{"compound": "CaY2HfSe6", "space_group": "C2/m", "method": "r²SCAN+rVV10", "volume [Å³ per atom]": 27.2}
{"compound": "Bi3NaO3SICl", "space_group": "P2_1/m, monoclinic", "method": "r²SCAN+rVV10", "volume [Å³ per atom]": 20.7}
{"compound": "Ag12RuO16P3", "space_group": "F222, orthorhombic", "method": "r2SCAN", "volume [Å³ per atom]": 13.9}
{"compound": "ZnPt2", "space_group": "I4/mmm, tetragonal", "method": "r2SCAN", "volume [Å³ per atom]": 14.5}
{"compound": "NbRb2O3", "space_group": "C2/m, monoclinic", "method": "r2SCAN", "volume [Å³ per atom]": 18.4}
{"compound": "CoSb3", "space_group": "Pnnm, orthorhombic", "experiment": "CoSb3 (Im-3): volume 23.05 Å³/atom (diffraction)", "method": "r2SCAN", "volume [Å³ per atom]": 23.0}
{"compound": "PtNi", "space_group": "Pm, monoclinic", "method": "r2SCAN", "volume [Å³ per atom]": 13.3}
{"compound": "Au2Ca5Sb", "space_group": "I4/mcm, tetragonal", "method": "r2SCAN", "volume [Å³ per atom]": 28.9}